Calculated properties

Calculations on orthorhombic MnRhNiGa (Pmmm, no. 47) with GGA-PBEsol (remark: without LO-TO splitting) yield a highest phonon wavenumber at q = 0 (without LO–TO splitting) of 270 1/cm. Calculations on LaYAl2O6 (R32) with GGA-PBEsol (remark: without LO-TO splitting) yield a highest phonon wavenumber at q = 0 (without LO–TO splitting) of 755 1/cm. With PET-OMat-S (machine-learned potential), we obtain for trigonal Co6PtNi2 (P-3m1, no. 164) (remark: without LO-TO splitting) a highest phonon wavenumber at q = 0 (without LO–TO splitting) of 280 1/cm. With GGA-PBEsol, we obtain for Ta2CrCo (P4/mmm) (remark: without LO-TO splitting) a highest phonon wavenumber at q = 0 (without LO–TO splitting) of 289 1/cm. Calculations on Y2PdMn3Ga4 (P-4m2) with PET-OMat-S (machine-learned potential) (remark: without LO-TO splitting) yield a highest phonon wavenumber at q = 0 (without LO–TO splitting) of 257 1/cm. With PET-OMat-S (machine-learned potential), we obtain for orthorhombic Cs2FeSe2 (Ibam, no. 72) (remark: without LO-TO splitting) a highest phonon wavenumber at q = 0 (without LO–TO splitting) of 214 1/cm. Calculations on monoclinic Tl4RuO4 (C2/m, no. 12) with MACE-MPA-0 (machine-learned potential) (remark: doubtful: it relaxed to a cell whose proportions differ from the given one's by over 8%; without LO-TO splitting) yield a highest phonon wavenumber at q = 0 (without LO–TO splitting) of 602 1/cm. Calculations on rhombohedral GaBPAs (R3m, no. 160) (+2.4% biaxial strain in the (0001) plane) with HSE (remark: without LO-TO splitting) yield a highest phonon wavenumber at q = 0 (without LO–TO splitting) of 728 1/cm. With r2SCAN+D3(BJ)-ATM, we obtain for H8NC3Cl (P21/c) (+2.4% uniaxial strain along [010]) (remark: without LO-TO splitting) a highest phonon wavenumber at q = 0 (without LO–TO splitting) of 3147 1/cm. With LDA, we obtain for gray arsenic (+2.4% biaxial strain in the (0001) plane) (remark: without LO-TO splitting) a highest phonon wavenumber at q = 0 (without LO–TO splitting) of 222 1/cm. Measurements on unstrained As (R-3m) find a highest zone-centre phonon of 257 cm⁻¹ (A1g mode, crystalline As, Raman spectroscopy). With PET-OMAD-S+D3(BJ) (machine-learned potential), we obtain for orthorhombic Zn8SSe2Te5 (Pmm2, no. 25) (remark: without LO-TO splitting) a highest phonon wavenumber at q = 0 (without LO–TO splitting) of 309 1/cm. Calculations on orthorhombic bismuth niobate (Cmc21, no. 36) with MACE-MPA-0 (machine-learned potential) (remark: without LO-TO splitting) yield a highest phonon wavenumber at q = 0 (without LO–TO splitting) of 831 1/cm. When BiNbO4 (Pnna) is measured, the highest zone-centre phonon is 894 cm⁻¹ (powder, Raman scattering at room temperature). Calculations on tetragonal FeIn5 (I4/mcm, no. 140) with GGA-PBEsol (remark: without LO-TO splitting) yield a highest phonon wavenumber at q = 0 (without LO–TO splitting) of 203 1/cm. Calculations on tetragonal calcium silicon nitride (I-42d, no. 122) with MACE-MPA-0 (machine-learned potential) (remark: without LO-TO splitting) yield a highest phonon wavenumber at q = 0 (without LO–TO splitting) of 847 1/cm. With MACE-MPA-0 (machine-learned potential), we obtain for rhombohedral Sr2AuAl (R3m, no. 160) (remark: without LO-TO splitting) a highest phonon wavenumber at q = 0 (without LO–TO splitting) of 233 1/cm. Calculations on cubic YRu (Pm-3m, no. 221) with PET-OMAD-S (machine-learned potential) (remark: without LO-TO splitting) yield a highest phonon wavenumber at q = 0 (without LO–TO splitting) of 165 1/cm.